Cd3Hg3S4Te2 (P3m1) by Stillinger-Weber (force field) (remark: without LO-TO splitting) → ω_max(Γ) 363 cm^-1
Rb2NiPbO4 (P2/m) by CHGNet 0.3.0 (machine-learned potential) (remark: without LO-TO splitting) → ω_max(Γ) 480 cm^-1
KTlO (C2/m), -3.6% [010] uniaxial strain by PBEsol (remark: without LO-TO splitting) → ω_max(Γ) 365 cm^-1
Ti3Co4Ag (P3m1) by EAM (force field) (remark: without LO-TO splitting) → ω_max(Γ) 308 cm^-1
Fe2InSi (P4/mmm) by MACE-MPA-0 (machine-learned potential) (remark: without LO-TO splitting) → ω_max(Γ) 285 cm^-1
PbGe3O8 (C2/m) by PBEsol (remark: without LO-TO splitting) → ω_max(Γ) 760 cm^-1
PtTl2F6 (P-3m1) by PBEsol (remark: without LO-TO splitting) → ω_max(Γ) 567 cm^-1
carbon disulphide (Pnma), pressurized to 1 GPa by r2SCAN+D3(BJ) (remark: without LO-TO splitting) → ω_max(Γ) 1570 cm^-1; vs expt.: CS2 (Cmce) at ambient pressure: highest zone-centre phonon 1530 cm⁻¹ (ATR infrared)
Cr3Fe (Pm-3n) by r2SCAN (remark: doubtful; without LO-TO splitting) → ω_max(Γ) 302 cm^-1
Cu3Bi3Te5Se (Cm) by PET-OMAD-S (machine-learned potential) (remark: without LO-TO splitting) → ω_max(Γ) 218 cm^-1
C3H6NSb (C2/c), pressurized to 4 GPa by r2SCAN+D3(BJ) (remark: without LO-TO splitting) → ω_max(Γ) 3215 cm^-1
Hf2V3Rh (R-3m) by PBEsol (remark: without LO-TO splitting) → ω_max(Γ) 349 cm^-1
SrGaTaS5 (C2/c) by MACE-MPA-0 (machine-learned potential) (remark: without LO-TO splitting) → ω_max(Γ) 418 cm^-1
Mo5S6 (P-31c) by PET-OMat-S (machine-learned potential) (remark: without LO-TO splitting) → ω_max(Γ) 426 cm^-1
Zn4AlGaO7 (P63/mmc) by MACE-MPA-0+D3(BJ) (machine-learned potential) (remark: without LO-TO splitting) → ω_max(Γ) 667 cm^-1
MgSc2Fe (P4/mmm), ε_biax = -1% in the (001) plane by PBEsol (remark: without LO-TO splitting) → ω_max(Γ) 277 cm^-1
WAlCu (I4mm) by PET-OMat-S (machine-learned potential) (remark: without LO-TO splitting) → ω_max(Γ) 308 cm^-1
C16H6F4N2O2 (P21/c), pressurized to 2 GPa by HSE06+D3(BJ) (remark: without LO-TO splitting) → ω_max(Γ) 3489 cm^-1
Ti3Ru2Ga3 (P-62m) by MACE-MPA-0 (machine-learned potential) (remark: without LO-TO splitting) → ω_max(Γ) 240 cm^-1
Au4CuBi4 (I-42m) by MACE-MPA-0 (machine-learned potential) (remark: without LO-TO splitting) → ω_max(Γ) 164 cm^-1
ZrPdSi (P-62m) by PET-OMat-S (machine-learned potential) (remark: without LO-TO splitting) → ω_max(Γ) 345 cm^-1
CuIn3As2S2 (P-4m2) by PBEsol (remark: without LO-TO splitting) → ω_max(Γ) 293 cm^-1
Ag3SiTe4 (I-42m) by PET-OMat-S (machine-learned potential) (remark: without LO-TO splitting) → ω_max(Γ) 312 cm^-1
MgCo2Pb (P4/mmm) by MACE-MPA-0 (machine-learned potential) (remark: without LO-TO splitting) → ω_max(Γ) 266 cm^-1
MgAu2In (Fm-3m) by PET-OMat-S (machine-learned potential) (remark: without LO-TO splitting) → ω_max(Γ) 183 cm^-1
ZrTi3Pd4In2Sb2 (C2) by PET-OMat-S (machine-learned potential) (remark: without LO-TO splitting) → ω_max(Γ) 231 cm^-1
Ba4SnBr10 (I4/m) by PET-MAD-S 1.6 (machine-learned potential) (remark: without LO-TO splitting) → ω_max(Γ) 126 cm^-1
TiMnIrCu (P42/mmc) by PBEsol (remark: without LO-TO splitting) → ω_max(Γ) 287 cm^-1
MgCd3Po4 (P-43m) by BEEF-vdW (remark: without LO-TO splitting) → ω_max(Γ) 214 cm^-1
TaW7 (Cmmm) by GFN1-xTB (tight binding) (remark: without LO-TO splitting) → ω_max(Γ) 252 cm^-1
GaAl4P2As3 (R3m) by PBEsol (remark: without LO-TO splitting) → ω_max(Γ) 438 cm^-1
Sn6GeC5 (P3m1) by PET-OMat-S (machine-learned potential) (remark: without LO-TO splitting) → ω_max(Γ) 1190 cm^-1